First-principles data

KLi3I4 [I-42m] was studied in DFT (r2SCAN), where its volume equals 35.1 Å³/atom.
Within hybrid DFT (HSE06), LiLuO₂ [R3̄m, #166] is found to have a calculated band gap of 4.51 eV.
Cu2Ni3O5 [C2/m] was studied in PBE+U, where its largest atomic moment equals 1.67 μB, its magnetisation equals 0.00 T and its lead of parallel spins over the best other order equals -13 meV per magnetic atom.
Within r²SCAN with independent particles and HSE06's gap, Li₂ThN₂ [P3̄m1, #164] (gap: HSE06, wavelength: 589, thickness: 500) is found to have an electronic permittivity by independent particles of 5.82.
Cs₆PtSeI₂ [P2₁/m, #11] was studied in hybrid DFT (HSE06), where its calculated band gap equals 2.47 eV.
Cs₃AuSn₄ [Imm2, #44] was studied in DFT (r2SCAN), where its density equals 4.98 g/cm³, its energy above competing phases equals 27 meV/atom and its cohesive energy equals 2.71 eV/atom.
KCuP2S6 [P1] was studied in hybrid DFT (HSE06), where its calculated least direct gap equals 2.89 eV.
TlInO₂ [R3̄m, #166] was studied in DFT (r2SCAN), where its density equals 9.43 g/cm³, its energy above competing phases equals 70 meV/atom and its cohesive energy equals 3.88 eV/atom.
Within DFT (r2SCAN), ReP₂O₇ [Pa3̄, #205] is found to have a largest atomic moment of 1.44 μB, a magnetisation of 0.00 T and a lead of parallel spins over the best other order of -12 meV per magnetic atom.
Experimentally, PbWO4 (I41/a) has an optical gap of 3.8 eV (Urbach fit of room-temperature absorption edge) and an optical gap of 4.2 eV (room-temperature reflectance maximum). tetragonal lead tungstate was studied in hybrid DFT (HSE06), where its calculated least direct gap equals 4.44 eV and its calculated band gap with spin-orbit coupling equals 4.07 eV.
Within hybrid DFT (HSE06), Ba₄Lu₂Ti₂O₁₁ [R32, #155] is found to have a formation energy of -3.26 eV/atom.
Rb₅Co₂O₇ [Fmm2, #42] was studied in r²SCAN+U, where its formation energy equals -1.29 eV/atom.
GdNiAs [F-43m] was studied in DFT (r2SCAN), where its largest atomic moment equals 7.00 μB, its magnetisation equals 0.00 T and its lead of parallel spins over the best other order equals -4 meV per magnetic atom.
Within TASK, CaYAlO4 [P4/nmm] is found to have a calculated band gap of 5.14 eV.
Cs₃TaTe₄ [I4̄3m, #217] was studied in hybrid DFT (HSE06), where its calculated band gap equals 2.25 eV.
NaCl₃ (sodium trichloride) [P2₁2₁2₁, #19] was studied in DFT (r2SCAN), where its density equals 1.97 g/cm³, its energy above competing phases equals 59 meV/atom and its cohesive energy equals 2.29 eV/atom.
Within r²SCAN+rVV10, BaAg₄TeSe₂ [R3̄m, #166] is found to have a volume of 25.6 Å³/atom.
Within PBE+U, NaV₂F₆ [P4/n, #85] is found to have a density of 3.13 g/cm³.
PbSiO₃ (lead metasilicate) [P2₁2₁2₁, #19] was studied in DD-r²SCANH with spin-orbit coupling, where its excess of the least direct gap over the band gap by DD-r2SCANH equals 0.18 eV.
Within DFT (r2SCAN), VW₂Mo [Fm3̄m, #225] is found to have a density of 14.13 g/cm³, an energy above competing phases of 11 meV/atom, a cohesive energy of 6.64 eV/atom and a states at Fermi level of 0.42 per eV per atom.
Within DFT (r2SCAN), NaMoO₃ [Pnma, #62] is found to have a lowest plasma frequency of any direction of 5.14 eV, a highest plasma frequency of any direction of 5.23 eV, a root-mean-square Fermi velocity of 7.37 10⁵ m/s, a resistivity times mean free path of 13.5 10⁻¹⁶ Ω m², a resistivity times mean free path, along the best axis of 13.3 10⁻¹⁶ Ω m² and a resistivity times mean free path, along the worst axis of 13.7 10⁻¹⁶ Ω m².
CrTc2O8 [C2/m] was studied in r²SCAN+rVV10, where its largest atomic moment equals 2.22 μB, its magnetisation equals 0.00 T, its size of the spin polarisation at Fermi level equals 0.0 % and its lead of parallel spins over the best other order equals -9.9 meV per magnetic atom.
Measurements on CaMn2Bi2 (P-3m1) find a bulk modulus of 38.6 GPa (trigonal La2O3-type, single crystal, 296 K, single-crystal XRD compression curve). Within DFT (r2SCAN), CaMn₂Bi₂ [P3̄m1, #164] is found to have a bulk modulus of 42 GPa.
Within DFT (r2SCAN), Li₂Ba₂Ir₂O₉ [P3̄m1, #164] is found to have a largest atomic moment of 1.08 μB and a magnetisation of 0.35 T.